compound & symmetry & system & experiment & method & remark & result \\
\hline
BaO8Sr2V2 & R-3m & - & - & DFT-r2SCAN & - & crystallographic density Dx 4.77 g cm⁻³; E_compound − E_competing phases 0 meV atom⁻¹; E_coh 6.03 eV atom⁻¹ \\
Li2MgSe4Sn & I-4 & - & - & r2SCAN+rVV10 & - & ΔEf -1.09 eV atom⁻¹ \\
HgTiO3 & C2/m & - & - & DFT-r2SCAN & - & bulk modulus B 134 GPa \\
tricopper germanide & Cmcm & - & - & DFT-r2SCAN & - & bulk modulus B 144 GPa \\
Br4F4InRb7 & R3m & - & - & DFT-r2SCAN & - & EST(h⁺) 1.40 eV; self-trapped hole (STH) level above Ev 2.89 eV \\
Ga2Hf2Ru5 & Cmcm & - & - & DFT-r2SCAN & the magnetic order is undecided & maximum on-site magnetic moment 0.36 Bohr magnetons; Js 0.05 T; Fermi-level spin polarization magnitude 46 %; energy change from FM to the most stable non-FM ordering 0.0 meV per magnetic atom \\
Ba2RbTe4Y & Cmmm & - & - & DFT-HSE06 & - & calculated energy band gap 2.15 eV \\
Na3GaSiO5 & Pna21 & gap: HSE06, wavelength: 589, thickness: 500 & - & r2SCAN with independent particles and HSE06's gap, at 589 nm & - & n at 589 nm (for ħω < direct Eg) 1.60; double refraction at 589 nm (if that is longer than the direct-gap wavelength) 0.017 \\
AuBi12In19O48 & P1 & - & - & r2SCANh & - & ΔEf -1.46 eV atom⁻¹ \\
cadmium(II) telluride & P4/nmm & - & CdTe (F-43m): volume 34.01 Å³/atom (diffraction) & r2SCAN+rVV10 & - & volume per atom 31.1 A^3/atom \\
AlNaP2Sn & P3m1 & - & - & r2SCAN+rVV10 & - & ΔEf -0.49 eV atom⁻¹ \\
chalcopyrite MgP2Sn & - & - & - & r2SCANh & - & magnetization M 0.00 μ_B/atom \\
As6H8Mn7O20 & R-3 & - & - & r2SCAN+U+rVV10 & - & ΔEf -1.52 eV atom⁻¹ \\
(0 0 1)-oriented BeCs2I4 surface & Pnma & - & - & band alignment in G0W0 (on r2SCAN's bands) & - & G0W0 ionization potential of the most stable surface 7.25 eV; EA (G0W0, most stable surface) 0.92 eV \\
BBeBiO6Si & Pca2_1 & - & - & DFT-HSE06 & - & calculated direct band gap 5.40 eV \\
ordered SrHf0.5Ti0.5O3 & Pc & - & - & DFT-r2SCAN & - & crystallographic density Dx 6.43 g cm⁻³; E_compound − E_competing phases 11 meV atom⁻¹; E_coh 6.71 eV atom⁻¹ \\